Q: What does HSEsol give for Y2InGaO6 (space group P-6m2) (on the lattice of Sc2InGaO6)?
A: The calculated smallest direct gap is 4.674 eV.

Q: What does PBE give for TiN (titanium(III) nitride) (space group P6<sub>3</sub>/mmc, No. 194)?
A: The DOS at E<sub>F</sub> is 0.576 states/eV per atom.

Q: What does PBE give for GdScFe<sub>4</sub> (space group F-43m, No. 216) (P = 12 GPa) (remark: not the ground state)?
A: The N(E) within ~0.2 eV of E<sub>F</sub> is 0.872 states/eV per atom, the spin polarisation near the Fermi level is -13.96 % and the largest local spin magnetic moment μ<sub>spin</sub> is 6.774 μ_B.

Task: estimate the PET-OMat-S (machine-learned potential) result for ordered Hf<sub>0.5</sub>Zr<sub>0.5</sub>MoSi (space group Pmc2<sub>1</sub>, No. 26) (+1.6% (001) biaxial strain, out-of-plane dimension fixed).
Answer: E<sub>strain</sub> 10.54 meV per atom and half-trace of the in-plane stress tensor (compression negative) 6.090 GPa

Q: What does revPBE give for O3-NaVS<sub>2</sub> (remark: not the ground state)?
A: The calculated E<sub>g</sub> is 0.00 eV.

Task: estimate the LDA result for SnZnSSe (space group P4/mmm).
Answer: calculated E<sub>g</sub> 0.00 eV

Task: estimate the PBE result for Cr2RuB2 (space group Cmcm).
Answer: formation energy from the elements -0.37 eV per atom

In the lab, VO2 (monoclinic, P21/c) shows a density of 4.65 g/cm³ (X-ray density).
Q: What does PBE give for VO2 (space group Fm-3m)?
A: The D<sub>calc</sub> is 5.096 g/cm^3, the average distance from each atom to its closest neighbor is 2.063 angstrom, the length of lattice vector a is 4.764 angstrom and the average nearest-neighbor distance at the 8-coordinate V site is 2.063 angstrom.

When Ge (Fd-3m) is measured, the volume is 22.64 Å³/atom (298 K, diffraction).
Q: What does r2SCAN give for Ge (germanium)?
A: The average volume per atom is 22.9 Å³/atom.

Q: What does PBEsol give for Ga<sub>5</sub>SbN<sub>4</sub>As<sub>2</sub> (space group P3m1, No. 156)?
A: The N(E) within ~0.4 eV of E<sub>F</sub> is 0.157 states/eV per atom.

Task: estimate the PBE+U result for CsInVF<sub>5</sub> (space group Imma, No. 74).
Answer: largest local spin magnetic moment μ<sub>spin</sub> 1.900 μ_B

Task: estimate the GW (G0W0@PBE) result for KSr2AsI2 (space group P-6m2).
Answer: calculated smallest direct gap 1.814 eV

Task: estimate the MACE-MPA-0 (machine-learned potential) result for NbAlB4 (space group Pmmm).
Answer: formation energy from the elements -0.37 eV per atom

Q: What does PBEsol give for RuCo<sub>3</sub>Si<sub>8</sub> (space group Cmmm, No. 65) (-1.5% equibiaxial strain in (001))?
A: The average volume per atom is 12.9 Å³/atom.

Q: What does PET-MAD-S 1.6 (machine-learned potential) give for Ge<sub>7</sub>SeTe<sub>6</sub> (space group R3, No. 146) (-2.4% equibiaxial strain in (0001))?
A: The E<sub>strain</sub> is 6.463 meV per atom and the half-trace of the in-plane stress tensor (compression negative) is -1.526 GPa.

Q: What does r2SCAN give for InScAl<sub>2</sub>Sb<sub>4</sub> (space group Pmm2, No. 25)?
A: The conduction-band effective mass is 0.59 m_0.

Task: estimate the PET-MAD-S 1.6+D3(BJ) (machine-learned potential) result for InP (indium monophosphide) ([111] axis strained uniaxially by -2%).
Answer: minimum optical phonon frequency ω<sub>min</sub> at the Γ point (imaginary modes negative) 300.6 cm-1

Experiment gives CoSb3 (Im-3) a volume of 23.05 Å³/atom (diffraction).
Q: What does r2SCAN give for CoSb<sub>3</sub> (cobalt triantimonide) (space group Im-3, No. 204)?
A: The average volume per atom is 23.2 Å³/atom.

Task: estimate the optB88-vdW result for Ti3AuC (space group Pm-3m).
Answer: VRH Poisson's ratio 0.252, v<sub>L</sub> (polycrystal) 6.248 km/s, transverse sound velocity v<sub>t</sub> of the polycrystalline aggregate 3.600 km/s and θ<sub>D</sub>^el 487.4 K

Q: What does PBE give for TiNbSi<sub>4</sub> (space group Amm2, No. 38) (-1.5% equibiaxial strain in (001))?
A: The N(E) within ~0.2 eV of E<sub>F</sub> is 0.445 states/eV per atom, the E<sub>strain</sub> is 7.577 meV per atom and the half-trace of the in-plane stress tensor (compression negative) is -5.474 GPa.

Task: estimate the PBE+U result for Ba<sub>2</sub>SrMn<sub>3</sub>O<sub>9</sub> (space group P6<sub>3</sub>/mmc, No. 194).
Answer: net magnetic moment μ 0.00 μB per atom

Q: What does PBEsol give for Ir2Cu (space group I4/mcm) (on the lattice of Co2Cu)?
A: The average distance from each atom to its closest neighbor is 2.333 angstrom and the average nearest-neighbor distance at the 5-coordinate Ir site is 2.380 angstrom.

Q: What does PBE give for In2AlP2As (space group I-4m2)?
A: The conduction-band effective mass is 0.08 m_0.

Task: estimate the MACE-MPA-0 (machine-learned potential) result for ZrSi<sub>3</sub>C<sub>4</sub> (space group P3m1, No. 156).
Answer: formation energy from the elements -0.04 eV per atom

Task: estimate the HSEsol result for a sheet of CaCuCl4.
Answer: largest local spin magnetic moment μ<sub>spin</sub> 0.669 μ_B

Q: What does HSE06@PBE give for HfWO<sub>5</sub> (space group Pmm2, No. 25) (-1% equibiaxial strain in (001))?
A: The calculated E<sub>g</sub> is 1.06 eV.

Task: estimate the PBEsol result for VTiCN (space group R3m, No. 160) ([0001] axis strained uniaxially by +2.4%).
Answer: calculated E<sub>g</sub> 0.00 eV

Q: What does RPBE give for Na<sub>6</sub>PBi (space group P-6m2, No. 187) (+0.75% equibiaxial strain in (0001))?
A: The E<sub>strain</sub> is 0.467 meV per atom and the half-trace of the in-plane stress tensor (compression negative) is 0.360 GPa.

Task: estimate the PET-MAD-S 1.6 (machine-learned potential) result for Ga4AlP5 (space group I-4m2).
Answer: formation energy from the elements -0.56 eV per atom

Q: What does PBEsol give for LiPSe<sub>2</sub> (space group Cc, No. 9)?
A: The formation energy from the elements is -0.53 eV per atom.

Q: What does PET-OMat-S (machine-learned potential) give for MoW<sub>2</sub>O<sub>9</sub> (space group Cmmm, No. 65) ([001] axis strained uniaxially by -1.5%)?
A: The E<sub>strain</sub> is 5.896 meV per atom and the axial stress under uniaxial loading (tensile positive) is -8.299 GPa.

Q: What does PET-OMAD-S (machine-learned potential) give for In<sub>3</sub>Ga<sub>3</sub>AsSb<sub>5</sub> (space group Cm, No. 8) (remark: without LO-TO splitting)?
A: The ω<sub>max</sub>(Γ) is 231 cm-1.